Within PET-OMat-S (machine-learned potential), rhombohedral Al1 Ga1 N1 Sb1 (R3m) (remark: without LO-TO splitting) is found to have an ω_max(Γ) of 648 1/cm.

trigonal Al1 As4 B1 Ga2 (P3m1) was studied in PET-OMAD-S (machine-learned potential) (remark: without LO-TO splitting), where its ω_max(Γ) equals 596 1/cm.

T1-phase NaNbO3 (Cmcm) (-4.5% biaxial strain in the (001) plane) was studied in GGA-PBEsol, where its average volume per atom equals 11.0 Å3/atom. When unstrained NaNbO3 (Pbcm) is measured, the volume is 11.92 Å³/atom (diffraction).

orthorhombic ordered Ge₀.₅Sn₀.₅O₂ (Cmmm) was studied in SevenNet-l3i5 (machine-learned potential), where its average volume per atom equals 11.2 Å3/atom.

beta-brass (CuZn) (Pm-3m) was studied in LDA, where its average DOS within approximately ±0.2 eV of the Fermi level equals 0.236 states/eV per atom and its average Fermi velocity equals 13.74 10⁵ m/s.

cubic Mg1 O1 (Fm3̄m) (+1% uniaxial deformation along [111]) was studied in r²SCAN, where its calculated band-gap energy equals 5.45 eV. Experimentally, unstrained Mg1 O1 (Fm-3m) has a band gap of 7.8 eV.

Zn2SeTe (P3m1) (+3% uniaxial strain along [0001], other dimensions held) was studied in LDA, where its strain energy E_s equals 7.992 meV per atom and its axial stress under uniaxial loading (tensile positive) equals 3.394 GPa.

trigonal ordered Cd₀.₅Zn₀.₅Te (P3m1) was studied in GGA-PBE, where its lattice parameter a equals 4.496 angstrom, its unit-cell edge length c equals 7.434 angstrom, its calculated density equals 5.524 g cm⁻³ and its ⟨d_NN⟩ equals 2.722 angstrom.

Within LAK, Pb2Si3C5 (P3m1) is found to have an electron effective mass of 0.18 m0.

rhombohedral Al3 Fe3 O4 Se4 (R3m) (constrained to the Fe₃Al₃S₄O₄ lattice) was studied in GGA-PBEsol, where its average DOS within approximately ±0.4 eV of the Fermi level equals 0.416 states/eV per atom, its DOS spin polarization near E_F equals -21.55 % and its max. atomic spin moment m_s equals 2.537 μ_B.

hexagonal ordered CoRuSi₀.₅Ge₀.₅ (P6̄m2) (at 4 GPa) was studied in GGA-PBE, where its lattice parameter a equals 3.984 angstrom, its unit-cell edge length c equals 5.354 angstrom, its calculated density equals 9.493 g cm⁻³, its ⟨d_NN⟩ equals 2.411 angstrom and its mean bond length between the Ru site and its 14 nearest neighbours equals 2.664 angstrom.

Within revTPSS, rhombohedral Bi1 In5 Sb4 (R3m) (+2.25% uniaxial deformation along [0001]) is found to have a calculated band-gap energy of 0.00 eV.

tetragonal Ge1 Hf2 (I4/mcm) (+1% isotropic strain within the (001) plane) was studied in RPBE, where its average DOS within approximately ±0.2 eV of the Fermi level equals 0.390 states/eV per atom.

TaMoCo6 (P-6m2) (-0.75% biaxial strain in the (0001) plane) was studied in GGA-PBE, where its average DOS within approximately ±0.2 eV of the Fermi level equals 0.954 states/eV per atom.

Within PBE0@PBE, a two-dimensional crystal of ordered Sb₂Se₀.₅Te₂.₅ (under an in-plane biaxial strain of +1%) is found to have a calculated band-gap energy of 1.39 eV.

Within PET-OMat-S (machine-learned potential), orthorhombic Co3 Fe2 Mn1 Ni2 (Pmmm) is found to have a Hill shear modulus of 81.45 GPa, a VRH Young's modulus of 200.8 GPa, a VRH Poisson's ratio of 0.232, a longitudinal wave velocity of the polycrystalline aggregate of 5.215 km/s, a speed of sound (shear waves, polycrystal) of 3.079 km/s and an elastic Debye temperature θ_D of 454.9 K.